First-principles data

- MoGeSi (space group I4mm), Ta substituting for Mo, 1 in 9: SevenNet-0 (machine-learned potential) substitution energy 0.42 eV
- ordered Hf₀.₅Ti₀.₅Si₂ (space group F222), Ta incorporated on the Hf sublattice (Ta_Hf), 1 in every 6 substituted: r²SCAN (remark: doubtful: it includes the strain energy of another functional's geometry) substitution energy -0.12 eV
- SnSi2O6 (space group C2): PBE volume 14.9 Å³ per atom
- MoSi₆W₂ (space group C222), neutral Mo vacancy (V_Mo), 36-atom cell, μ_i = μ_i(pure element): RPBE (remark: doubtful: it includes the strain energy of another functional's geometry) formation energy 2.33 eV
- Ga2NAs (space group R3m), (11-20) surface, 7.1 Å film: PBEsol mean distance to the nearest neighbour 2.041 Å, distance between the film's outermost nuclei 6.616 Å, shortest distance between two atoms 1.885 Å
- Pt3Ag2 (space group C2/m), (001) surface, 13.5 Å film: PET-MAD-S 1.6 (machine-learned potential) surface energy 1.34 J/m²
- ordered NbW₀.₅Mo₀.₅Se₄ (space group Pmm2), neutral Nb vacancy (V_Nb) (site 2 of 2), 24-atom cell, μ_i = μ_i(pure element): r2SCAN+D3(BJ) (remark: doubtful: the cells may differ in a second way, such as a distortion that only some of them made, so their differences needn't come from the stated change) formation energy 5.59 eV
- Ge₅Si₇ (space group P1): AM05 theoretical widest gap near the Fermi level 0.478 eV, theoretical gap between filled and empty levels 0.478 eV
- NbScSi₂ (space group Pmc2₁), neutral Si vacancy (V_Si) (next to 4 Nb, 3 Sc and 2 Si), 32-atom cell, μ_i = μ_i(pure element): PET-MAD-S 1.6 (machine-learned potential) formation energy 2.30 eV
- ordered Ba₀.₅Sr₀.₅Hf₀.₅Ti₀.₅O₃ (space group Pmmm): PBE mean electronic relative permittivity 5.375, long-wavelength refractive index (mean over directions) 2.318
- NaNO2 (space group Imm2), (110) surface, 14.8 Å film: HSE06@PBE theoretical smallest direct gap 4.422 eV; vs experiment: bulk NaNO2 (Imm2): optical gap 3.22 eV (77 K, optical absorption onset)
- ordered CdS₀.₅Se₀.₅ (space group R3m), Bi incorporated on the Cd sublattice (Bi_Cd) (next to 1 S and 3 Se), biaxial ε_∥ = -3% in (0001) ({111} in cubic indices), 1/14 substitution: PBEsol theoretical widest gap near the Fermi level 0.967 eV, theoretical gap between filled and empty levels 0.000 eV
- zinc-blende GaSb (space group F-43m): HSE03 theoretical band gap 0.70 eV; vs experiment: band gap 0.7 eV (sphalerite)
- PS₃Sn (space group R3̄), Ga incorporated on the Sn sublattice (Ga_Sn), 1 in every 6 substituted: HSE06 theoretical widest gap near the Fermi level 0.642 eV, theoretical gap between filled and empty levels 0.454 eV, net spin moment of the cell 1 μB, largest spin moment on one atom 0.323 μB
- AuPtSn₈ (space group C222): PBEsol formation energy -0.23 eV per atom
- In2GaAlP4 (space group P3m1), (11-20) surface, 6.1 Å film: PBE electron affinity 4.39 eV